{"formula": "In3BN4", "sg": "Pm", "xc": "PET-OMat-S (machine-learned potential)", "cell volume per atom [Å³ per atom]": 13.3}
{"formula": "AlAsGaP", "sg": "Pmc21, No. 26", "case": "+3.6% shear strain between [001] and [010]", "xc": "PBE+D3(BJ)", "CBM effective mass [m₀]": 0.24}
{"formula": "GaIn2PSb2", "sg": "Cm, No. 8", "xc": "PET-MAD-S 1.6 (machine-learned potential)", "E_f [eV per atom]": -0.26}
{"formula": "cubic BaO3Ti", "case": "+1.6% biaxial strain in the (001) plane", "xc": "GW (G0W0@PBE)", "theoretical bandgap [eV]": 2.90, "experiment": "unstrained BaO3Ti (Pm-3m): band gap = 3.41 eV (thermal gap from high-temperature equilibrium conductivity (above 600 C), conductivity minimum vs PO2)"}
{"formula": "CSi", "sg": "Amm2, No. 38", "xc": "PBEsol", "lattice parameter a [Å]": 3.087, "b [Å]": 6.287, "lattice constant c [Å]": 8.968, "density ρ [g/cm^3]": 3.061, "average nearest-neighbor distance [Å]": 1.792, "minimum first-shell coordination distance d_min of C [Å]": 1.639, "experiment": "CSi (6H, P63mc): density = 3210 kg/m³, or 3.21 g/cm³ (300 K)"}
{"formula": "GeSiW", "sg": "C2/m, No. 12", "xc": "MACE-MPA-0 (machine-learned potential)", "bulk modulus B0 [GPa]": 234}
{"formula": "NiSi4Zr3", "sg": "Pm, No. 6", "xc": "PBEsol", "density ρ [g/cm^3]": 5.632, "average nearest-neighbor distance [Å]": 2.456, "lattice parameter a [Å]": 5.110, "b [Å]": 3.707, "lattice constant c [Å]": 7.007, "interaxial angle β in the conventional cell [°]": 98.94}
{"formula": "Ba2O6SnTi", "sg": "Pmm2, No. 25", "case": "at 3 GPa", "xc": "PET-MAD-S 1.6+D3(BJ) (machine-learned potential)", "cell volume per atom [Å³ per atom]": 13.2}
{"formula": "LiAgF2", "sg": "Cm", "xc": "PBEsol", "shortest Ag nearest-neighbor distance [Å]": 2.326}
{"formula": "GaN2Y", "sg": "P3m1, No. 156", "case": "at 3 GPa", "xc": "MACE-MPA-0 (machine-learned potential)", "cell volume per atom [Å³ per atom]": 14.9}
{"formula": "Cu2MgO3", "sg": "Cmc21, No. 36", "xc": "PBE", "cell volume per atom [Å³ per atom]": 12.0, "experiment": "Cu2MgO3 (Pmmn): volume = 9.94 Å³/atom (diffraction)"}
{"formula": "Mo", "sg": "Im-3m, No. 229", "case": "at 1.5 GPa", "xc": "LAK", "cell volume per atom [Å³ per atom]": 16.3, "experiment": "Mo (Im-3m) at ambient pressure: volume = 15.59 Å³/atom (diffraction)"}
{"formula": "fcc Au", "case": "+0.8% biaxial strain in the (001) plane", "xc": "PET-OMAD-S (machine-learned potential)", "cell volume per atom [Å³ per atom]": 17.0, "experiment": "unstrained Au (Fm-3m): volume = 16.88 Å³/atom (293 K, diffraction)"}
{"formula": "Al5As2Sb3", "sg": "I-4m2, No. 119", "case": "+0.5% biaxial strain in the (001) plane", "xc": "PBEsol", "remark": "without LO-TO splitting", "top zone-centre optical mode [1/cm]": 349}
{"formula": "Co6TaW", "sg": "P-6m2, No. 187", "case": "-2% uniaxial strain along [0001]", "xc": "PET-OMat-S (machine-learned potential)", "cell volume per atom [Å³ per atom]": 11.6}
{"formula": "Cu7Mo3Ti3", "sg": "R3m, No. 160", "xc": "PET-OMat-S (machine-learned potential)", "Hill shear modulus [GPa]": 45.73, "modulus of elasticity (Hill average) [GPa]": 125.2, "elastic stiffness constant C11 [GPa]": 223.0, "elastic stiffness constant C12 [GPa]": 162.8, "elastic stiffness constant C13 [GPa]": 110.0, "elastic stiffness constant C33 [GPa]": 229.1}
{"formula": "MoRe", "sg": "P3m1", "xc": "PET-OMAD-S (machine-learned potential)", "lowest optical phonon frequency at Γ (imaginary shown as negative) [1/cm]": 42.88}
{"formula": "MoS4W", "case": "two-dimensional (2D) nanosheet, +2% uniaxial strain in its plane, at right angles to a shortest lattice vector", "xc": "MS2", "ionisation energy [eV]": 5.93}
{"formula": "Mn2SSe", "sg": "R-3m, No. 166", "xc": "PBEsol", "largest single-site spin moment (m_max) [μB]": 4.016}
{"formula": "delta-MoN", "sg": "P63mc, No. 186", "case": "-4.5% uniaxial strain along [0001]", "xc": "PBEsol", "mean transverse strain ε_trans [%]": 1.729}
{"formula": "NbS4Sn", "sg": "P-6m2, No. 187", "xc": "PBE+D3(BJ)", "cell volume per atom [Å³ per atom]": 20.0}
{"formula": "In2N5Sc3", "sg": "I4/mmm, No. 139", "case": "+0.5% biaxial strain in the (001) plane", "xc": "r2SCAN+D3(BJ)", "lowest optical phonon frequency at Γ (imaginary shown as negative) [1/cm]": 112.6}
{"formula": "BiPtY", "sg": "F-43m, No. 216", "xc": "PET-OMat-S (machine-learned potential)", "lowest optical phonon frequency at Γ (imaginary shown as negative) [1/cm]": 108.1}
{"formula": "GePt3Si", "sg": "Cmcm, No. 63", "xc": "PBEsol", "density of electronic states g(E) within roughly 0.2 eV on either side of the Fermi level [states/eV per atom]": 0.345}